Computed values

PBEsol run on gamma′-Ni₃Al, copper-for-aluminum substitution, substitution level 1/8 finished: density of states within about 0.4 eV of the Fermi level = 1.050 states/eV per atom, spin polarisation near the Fermi level = -27.48 %, net spin moment of the cell = 6.704 μB, largest spin moment on one atom = 0.316 μB
HSEsol run on Cd1 Cu2 Se1 Sn1 Te3 in Cm finished: calculated gap between filled and empty levels = 0.574 eV
MACE-MPA-0 (machine-learned potential) run on MgCdZn2O4 in I-4m2 finished: bulk modulus = 148 GPa
LDA run on Co1 Nb1 Pb1 in F-43m finished: bulk modulus = 168 GPa
r²SCAN run on Ni1 P2 Zr1 in P4/nmm finished: formation energy = -1.03 eV/atom
PBEsol run on Ge1 Ru2 Ta1, (100)-oriented slab, about 8 Å thick, orientation given in the ordered crystal's axes, with copper in place of the outermost ruthenium finished: density of states within about 0.2 eV of the Fermi level = 0.666 states/eV per atom
r²SCAN run on Au1 Cl6 Cu1 Rb2 in I4/mmm finished: volume = 26.5 Å³/atom
r²SCAN run on Mn3 O6 W1 in R-3 (remark: not the ground state) finished: largest spin moment on one atom = 4.264 μB; vs measured: Mn3 O6 W1 (Ni3TeO6-type, R3): ordered moment = 4.2 μB (for Mn, 5 K, neutron powder diffraction)
vdW-DF run on MnCo2Ge in Fm-3m, Pt substituting for Ge, 1 in 8 (remark: doubtful: it includes the strain energy of another functional's geometry) finished: substitution energy = 0.55 eV
WC run on Al3 Cu2 in P-3m1, gallium-for-copper substitution, substitution level 1/12 (remark: doubtful: it includes the strain energy of another functional's geometry) finished: substitution energy = 1.56 eV
HISS run on WTiC2 in P31m, (10-10) surface, 14.8 Å film finished: density of states within about 0.2 eV of the Fermi level = 0.242 states/eV per atom
HSE06 run on Ba1 Cr2 O8 Zn1 in R-3, neutral antisite barium on the zinc sublattice, 48-atom cell, μi = μi(pure element) (remark: doubtful: it includes the strain energy of another functional's geometry) finished: formation energy = -2.72 eV
r²SCAN run on Co1 Ru2 Sc3 in Cmmm finished: density of states within about 0.2 eV of the Fermi level = 0.618 states/eV per atom
N12 run on Al3 Co2 Zn1 (101) in P4/mmm, 10.9 Å thin film finished: net magnetic moment = 0.13 μB/atom
HSE06 run on CsCl-type LaIn in Pm-3m finished: density of states within about 0.4 eV of the Fermi level = 0.427 states/eV per atom
r²SCAN run on LaZnPO in P4/nmm, (100) surface, 6.0 Å film finished: ionization energy = 3.86 eV